HSE06@PBE predicts that the (11-20) surface of Li2HCl [R-3m] (5.0 Å film) has a theoretical smallest valence-to-conduction band gap at the same k-point of 4.392 eV.
DFT (PBE) predicts that a (10-10) slab of TaW2N3 [P-62m, No. 189] (4.3 Å thin film) (remark: doubtful: it includes the strain energy of another functional's geometry) has a surface energy of 2.26 J/m^2.
DFT (PBEsol) gives a Mo_Fe center in AlFeCo2 [P4/mmm, No. 123] (12.5% Mo-doped) a density of states within about 0.4 eV of the Fermi energy of 0.570 states/eV per atom, a spin polarization near the Fermi level of -5.71 %, a total magnetic moment per cell of 36.02 Bohr magnetons and a maximum local spin moment of 2.716 Bohr magnetons.
DFT (PBE) gives a (100) slab of W3Mo2 [C2/m, No. 12] (6.5 Å thin film) a theoretical E_g of 0.00 eV.
r²SCAN+rVV10 gives a Ge_In center in a sheet of BiInS3 (1 out of 7) a total magnetic moment per cell of 1 Bohr magnetons and a maximum local spin moment of 0.189 Bohr magnetons.
DFT (PBE) gives a neutral v_Ta center in TaNbO5 [P2_1/m, No. 11] (28-atom supercell) a mean radial displacement of the defect's first coordination shell (positive outward) of 0.213 Å and a max. displacement of host atoms of 0.876 Å.
DFT (PBEsol) gives a (110) slab of zinc-blende aluminum monophosphide (7.7 Å thin film) a surface energy of 0.98 J/m^2.
DFT (PBEsol) predicts that Ge6S2SeTe3 [P1] has a lattice constant a of 4.002 Å, a cell parameter along the b axis of 6.860 Å and a unit cell dimension c of 10.87 Å.
MACE-MPA-0 (machine-learned potential) predicts that rock-salt YBi [Fm-3m] has a cell volume per atom of 32.0 Å^3/atom.
DFT (PBE) gives Si2CGe [Pmn2_1, No. 31] a lattice constant a of 3.541 Å, a cell parameter along the b axis of 7.170 Å, a unit cell dimension c of 4.993 Å, a volumetric mass density of 3.688 g/cc, an avg. NN distance r_NN of 2.032 Å and a shortest nearest-neighbor distance of 1.902 Å.
DFT (PBE) predicts that a (001) slab of PdAl [P2_13, No. 198] (7.4 Å thin film) has a WF of 4.43 eV.
DFT (PBE) predicts that a (11-20) slab of Al4PAs2Sb [R3m, No. 160] (10.2 Å thin film) has an avg. NN distance r_NN of 2.452 Å, a distance between the top and bottom atomic planes of the slab of 9.376 Å and a shortest nearest-neighbor distance of 2.336 Å.
hybrid DFT (HSE06) predicts that InTe [I4/mcm] has a theoretical E_g of 0.00 eV. As measured, it has a band gap of 0.22 eV (polycrystal, optical absorption).
DFT (PBE) gives a (11-20) slab of wurtzite magnesium telluride (11.5 Å thin film) a surface energy of 0.29 J/m^2.
PET-OMat-S (machine-learned potential) gives a neutral v_Si center (site 4 of 5) in Ge3Si5 [Pm, No. 6] (32-atom cell, Ge-rich growth conditions) a defect formation energy of 3.27 eV.
DFT (PBEsol) predicts that Sb substituting for Cd in CdZnTiSe4 [I-4] (under -3% of biaxial strain in the (001) plane, 1 in 5) (remark: doubtful: the moment doesn't fit the electron count, so bands are partly filled on this k-mesh) has a total magnetic moment per cell of 0.892 Bohr magnetons and a maximum local spin moment of 0.164 Bohr magnetons.
SevenNet-l3i5 (machine-learned potential) predicts that SbVSe4 [Imma, No. 74] has a cell volume per atom of 25.5 Å^3/atom.
GFN1-xTB (tight binding) gives a Bi_W center in NbW2MoSe8 [P-6m2, No. 187] (12.5% Bi-doped) (remark: doubtful: it relaxed to a cell whose proportions differ from the given one's by over 8%) a density of states within about 0.4 eV of the Fermi energy of 0.380 states/eV per atom.
DFT (PBEsol) predicts that a (010) slab of ScTaPt2 [Amm2, No. 38] (7.3 Å thin film) has a density of states within about 0.2 eV of the Fermi energy of 0.683 states/eV per atom.
DFT (LDA) gives a neutral v_Li center in Na2LiF3 [P-3m1, No. 164] (24-atom host supercell, chemical potentials taken from the elemental phases) (remark: doubtful: it includes the strain energy of another functional's geometry) a defect formation energy of 6.87 eV.
PBEsol+D3(BJ) gives a sheet of CNH6F [R3m] (2 layers) (remark: doubtful) a theoretical smallest valence-to-conduction band gap at the same k-point of 3.966 eV.
DFT (PBE) gives Mg2SiGeO6 [Cm, No. 8] a heat of formation of -2.30 eV per atom.
PET-OMat-S+D3(BJ) (machine-learned potential) predicts that CuGaI4 [C2/m, No. 12] has a cell volume per atom of 30.0 Å^3/atom. Measurements on CuGaI4 (I-4) find a volume of 35.91 Å³/atom (diffraction).
DFT (PBE) gives BAlPSb [Pmm2, No. 25] (remark: doubtful) a density of states within about 0.4 eV of the Fermi energy of 0.269 states/eV per atom.